Computed values

PBE gives a (001)-oriented surface of pseudobrookite magnesium dititanate (15.0 Å film) an E_vac − E_VBM of 6.1 eV.

PBE predicts that a (010)-oriented surface of ZrTiW₂N₂ (Amm2) (14.1 Å film) (remark: doubtful: the cells may differ in a second way, such as a distortion that only some of them made, so their differences needn't come from the stated change) has a ⟨dNN⟩ of 2.091 Å, a film thickness measured between the outermost atomic centers of 12.92 Å and a minimum atomic pair distance r_min of 2.003 Å.

PBEsol gives a (010)-oriented surface of ordered Hf₀.₅Zr₀.₅O₂ (Pc) (10.1 Å film) a CBM depth below vacuum of 3.6 eV.

vdW-DF-cx predicts that ZrTi₂N₃ (Immm) has a mean density of states in a window of roughly ±0.4 eV centred on EF of 0.423 states/eV per atom.

PBEsol predicts that the (10-10) surface of hcp Ru (P63/mmc) (11.8 Å film) has a mean density of states in a window of roughly ±0.2 eV centred on EF of 1.198 states/eV per atom.

PBEsol gives the Li_P⁰ defect in LiNiP₂O₇ (C2) (33-atom cell) a mean density of states in a window of roughly ±0.4 eV centred on EF of 0.292 states/eV per atom, a spin polarization near EF of -44.95 %, a net spin magnetization integrated over the cell of 5.002 μ_B and a maximum spin magnetic moment on a single atom of 1.011 μ_B.

LAK predicts that the v_O⁰ defect (next to 2 Ti) in Sr₂NbTiO₆ (P4/mmm) (30-atom cell, from the pure elements) (remark: doubtful: it includes the strain energy of another functional's geometry) has a formation enthalpy of 6.5 eV.

SevenNet-0 (machine-learned potential) predicts that a neutral Ga vacancy (site 3 of 5) in Ga5As4Sb (Cm) (30-atom cell, from the pure elements) has a formation enthalpy of 0.9 eV.

PBE+D3(BJ) predicts that the Ga_Pt defect (next to 3 Se and 3 Te) in a sheet of Pt₂SSe₂Te (1 in 8) has a lattice parameter along the a axis of 3.752 Å, a thickness excluding van der Waals radii of 7.804 Å, an average of the 6 shortest interatomic distances from the doping site of 2.685 Å and a ΔA_atom/A_atom of -0.985 %.

PBEsol gives the In_Ge defect in ordered TiSi₀.₅Ge₀.₅ (Pmmm) (1 in 8) a ΔE_sub of 1.2 eV.

revPBE gives the v_Sc⁰ defect (site 1 of 3) in Sc₆InN₇ (Immm) (28-atom cell, from the pure elements) (remark: doubtful: it includes the strain energy of another functional's geometry) a formation enthalpy of 9.3 eV.

PBEsol predicts that a (110)-oriented surface of half-Heusler ZrCoBi (10.9 Å film) has a CBM depth below vacuum of 3.9 eV.

PBE gives Hf₂ZrTi₂N₅ (I4/mmm) a formation energy from the elements of -1.7 eV per atom.

PBE+D3(BJ) gives 3R-tantalum disulfide an atomic volume of 19 Å^3/atom. When TaS2 (Fmm2) is measured, the volume is 35.06 Å³/atom (diffraction).

PBE gives Nb substituting for Mo in MoWO6 (P4mm) (1 in 4) a ΔE_sub of -0.8 eV.

PBEsol gives the v_Si⁰ defect (site 4 of 5) in SnSi₅C₆ (P3m1) (48-atom cell) (remark: doubtful) a net spin magnetization integrated over the cell of 0.122 μ_B and a maximum spin magnetic moment on a single atom of 0.013 μ_B.

r2SCAN gives N substituting for C (next to 3 Si and 1 Ta) in TaSiC2 (P63mc) (25% N) a mean density of states in a window of roughly ±0.4 eV centred on EF of 0.478 states/eV per atom.

PET-OMAD-S (machine-learned potential) predicts that the Cᵢ⁰ defect in rock-salt tantalum carbide (32-atom cell, Ta-rich) has a formation enthalpy of 6.4 eV.

SevenNet-0 (machine-learned potential) gives gallium fluoride (Pm3̄m) an atomic volume of 14 Å^3/atom. In experiments on GaF3 (R-3c), the volume is 11.77 Å³/atom (293 K, diffraction).

PBEsol+D3 gives a (110)-oriented surface of Na₂ZnGeO₄ (C222₁) (10.9 Å film) a CBM depth below vacuum of 2.8 eV.

PW91 predicts that a (110)-oriented surface of niobium phosphide (I4₁md) (5.9 Å film) (remark: doubtful: it includes the strain energy of another functional's geometry) has an E_surf of 2.1 J/m2.

PBEsol gives a (101̄1)-oriented surface of GST124 (R3̄m) (11.0 Å film) (remark: doubtful) a mean density of states in a window of roughly ±0.2 eV centred on EF of 0.222 states/eV per atom.

r2SCAN+rVV10 predicts that a (100)-oriented surface of RuNiSi₂ (Pmn2₁) (9.0 Å film) has a calculated E_gap of 0.0 eV.

PBEsol predicts that a (110)-oriented surface of IrNi₂Au (Pmmm) (4.3 Å film) (remark: doubtful: it includes the strain energy of another functional's geometry) has an E_surf of 2.0 J/m2.

PBE+D2 predicts that a (010)-oriented surface of PdNiGeSi (Pmn2₁) (17.1 Å film) has a mean density of states in a window of roughly ±0.2 eV centred on EF of 0.415 states/eV per atom.

PBE+D4 gives α-quartz silica (P3₂21) (remark: doubtful: it includes the strain energy of another functional's geometry) a formation energy from the elements of -2.8 eV per atom. Measurements on it find a formation enthalpy of -910.94 kJ/mol (alpha, 298 K).

PBEsol gives a (100)-oriented surface of RhAuPb₄ (I422) (10.4 Å film) an E_surf of 0.5 J/m2.

PBE gives K3NbSe4 (R3c) an electron effective mass m* of 1.03 mₑ.

PBEsol gives Pt₃Ag₂Au (P4/mmm) a ΔE_mix vs. P4/mmm PtAu and P4/mmm PtAg of -22.31 meV per atom.

EAM (force field) predicts that WPt (P4/mmm) has an atomic volume of 17 Å^3/atom.

PBEsol gives Al3InP2As2 (Pm) an isotropic shear modulus μ (Hill approximation) of 38.83 GPa, a Young's modulus (Voigt–Reuss–Hill average) of 99.24 GPa and a ΔE_mix vs. Pmn21 In₂PAs and Pmn21 Al₂PAs of 8.038 meV per atom.

PBEsol predicts that a neutral O interstitial in SnSiGe2 (R3m) (32-atom cell) has a mean density of states in a window of roughly ±0.4 eV centred on EF of 0.083 states/eV per atom.